First-principles data

* B1 hafnium carbide: DFT (PBE) volume 12.6 Å³/atom
* rutile germanium dioxide: PBE+D3(BJ) volume 9.7 Å³/atom; vs measured: volume 9.21 Å³/atom (diffraction)
* InSb (indium antimonide), at 6 GPa: DFT (PBEsol) volume 31.1 Å³/atom; vs measured: InSb (F-43m) at ambient pressure: volume 34.12 Å³/atom (diffraction)
* GaBNP (P3m1, no. 156): MACE-MPA-0+D3(BJ) (machine-learned potential) volume 11.7 Å³/atom
* ordered Ga₀.₅Sc₀.₅N (P3m1, no. 156): DFT (PBEsol) volume 12.8 Å³/atom
* YNiSb (F-43m), at 1.5 GPa: PET-OMat-S (machine-learned potential) volume 21.0 Å³/atom; vs measured: YNiSb (F-43m) at ambient pressure: volume 20.96 Å³/atom (diffraction)
* VTaN₂ (P6̄m2, no. 187): DFT (PBEsol) volume 9.6 Å³/atom
* ordered Si₀.₅Ge₀.₅ (P3̄m1, no. 164), +3% biaxial strain in the (0001) plane: SCAN volume 22.4 Å³/atom